Calculated properties

Within DFT (r2SCAN), Co3Ga [Fm-3m] is found to have a cell volume per atom of 11.4 A^3/atom. Within DFT (r2SCAN), Sr3RhSn3 [C2/m] is found to have a D_calc of 5.64 g/cm^3, an energy above the lowest-energy combination of other phases of 29 meV atom⁻¹, a cohesive energy of the solid of 3.67 eV per atom and an electronic DOS g(EF) of 0.52 per eV per atom. SrMg2V2O8 [I4_1cd] was studied in DFT (r2SCAN), where its formation enthalpy equals -2.94 eV per atom. Sc4O5 [I4/m] was studied in DFT (r2SCAN), where its D_calc equals 4.13 g/cm^3, its energy above the lowest-energy combination of other phases equals 89 meV atom⁻¹, its cohesive energy of the solid equals 6.85 eV per atom and its electronic DOS g(EF) equals 0.33 per eV per atom. Within DFT (r2SCAN), Sc2MgHg [Fm-3m] (remark: the magnetic order is undecided) is found to have a maximum magnetic moment on an individual atom of 0.19 μB, a Js of 0.00 T, a magnitude of the spin polarization at the Fermi level of 0.00 % and an energy gain of the FM state over the most stable alternative spin configuration of -2 meV per magnetic atom. Within DFT (r2SCAN), Fe6CoSi [R-3m] is found to have a formation enthalpy of -0.16 eV per atom. Within DFT (r2SCAN), Ag6(TeO6)(O2) [R-3] is found to have a total magnetic moment per atom of 0.00 Bohr magnetons per atom. Within DFT (r2SCAN), Sc2VTe4 [Cm] is found to have a formation enthalpy of -1.20 eV per atom. 2H-TaS2 was studied in r²SCAN+rVV10, where its formation enthalpy equals -1.21 eV per atom. Experimentally, it has a formation enthalpy of -354 kJ/mol (powder, Kubaschewski's thermochemical tables). The (100) surface of wurtzite-derived Mg2PN3 was studied in r²SCAN+rVV10, where its ionization potential (IP) equals 3.79 eV. Within r²SCAN+rVV10, InSbTe3 [P2_1/m] is found to have a D_calc of 6.36 g/cm^3, a cohesive energy of the solid of 2.85 eV per atom and an electronic DOS g(EF) of 0.085 per eV per atom. Within DFT (r2SCAN), the (0001) surface of RbBS2 [R-3c] is found to have a surface energy σ of 0.19 J m⁻². The (110) surface of chalcopyrite MgSiAs2 [I-42d] was studied in DFT (r2SCAN) (remark: on (110), next to As and Mg), where its r2SCAN dissociative adsorption energy of H2 (adjacent fragments) equals 0.76 eV. Within DFT (r2SCAN), Nd2AlGe2As4 [C2/m] is found to have a formation enthalpy of -0.52 eV per atom. Within DFT (r2SCAN), Ca4Zr3TaV8O32 [I-42m] is found to have a D_calc of 4.27 g/cm^3, an energy above the lowest-energy combination of other phases of 34 meV atom⁻¹, a cohesive energy of the solid of 6.37 eV per atom and an electronic DOS g(EF) of 0.11 per eV per atom. Within r²SCAN+U, MgGeO3 ilmenite is found to have a cell volume per atom of 9.7 A^3/atom. As measured, it has a volume of 9.67 Å³/atom (diffraction).